crystal  symmetry  system  method  remark  result  experiment
tetragonal SrHfO₃  I4/mcm, no. 140  (100)-plane biaxial strain: +3%  GLLB-SC  -  theoretical lowest direct bandgap 6.806 eV  SrHfO3 (Pnma): band gap 6.1 eV (film, spectroscopic ellipsometry)
cubic Cr₂Co  Fd-3m, no. 227  -  MEAM (force field)  without LO-TO splitting  ω_max(Γ) 801 1/cm  -
tetragonal NiInCu₂  I-4m2, no. 119  with the lattice vectors of NiAgCu₂  vdW-DF  -  magnetic moment per atom 0.0 Bohr magnetons per atom  -
rhombohedral Ge₃C₄  R3m, no. 160  -  DFT-PBEsol  -  volume 12 A^3/atom  -
monoclinic Sc₄O₄IBr₃  Cm, no. 8  -  rVV10  doubtful: the cell and its end members may not have kept one structure  energy of mixing ΔE_mix (reference states: ScOI and ScOBr, both in space group C2/m) 8.716 meV atom⁻¹  -
HfW3B4  Pmm2  -  DFT-PBEsol  without LO-TO splitting  ω_max(Γ) 681 1/cm  -
lime (CaO)  -  (111)-plane biaxial strain: -0.8%  rigid-ion Morse (force field)  -  volume 13 A^3/atom  unstrained CaO (Fm-3m): volume 13.92 Å³/atom (300 K, diffraction)
NiAs-type TiAs  -  [11-20], [1-100] shear strain component = +3%  DFT-HSE06  -  theoretical bandgap 0.0 eV  -
tetragonal MgSc₂Se₄  I-42m, no. 121  -  GAM  without LO-TO splitting  ω_max(Γ) 278 1/cm  -
tetragonal La₄N₃  I4/mmm, no. 139  -  DFT-HSE06  -  volume 21 A^3/atom  -
orthorhombic Zr₂VN₃  Immm, no. 71  -  DFT (LDA)  -  D(E) averaged from about 0.2 eV below to about 0.2 eV above E_F 0.556 states/eV per atom; spin polarisation near the Fermi level 30.53 %; maximum local spin moment 1.251 μ_B  -
ε-Au₃In  -  -  WC  -  D(E) averaged from about 0.2 eV below to about 0.2 eV above E_F 0.313 states/eV per atom  -
Mn2OSe  I-42d  -  PET-OMat-S (machine-learned potential)  not the ground state  lowest optical-branch frequency at the BZ center (negative for an imaginary mode) 67.32 1/cm  -
hexagonal Au₃Sn  P6₃/mmc, no. 194  -  DFT-r2SCAN  -  D_calc 15.23 g/cc; mean nearest-neighbor separation 2.862 Å; a 5.741 Å; unit cell dimension c 5.422 Å; average nearest-neighbor distance at the 12-coordinate Au site 3.023 Å  -
rhombohedral Cd₂YBiO₆  R3, no. 146  -  vdW-DF-cx  -  volume 14 A^3/atom  -
tetragonal Co₃Al₂Si  P4/mmm, no. 123  -  DFT-PBEsol  -  enthalpy of formation -0.6 eV atom⁻¹  -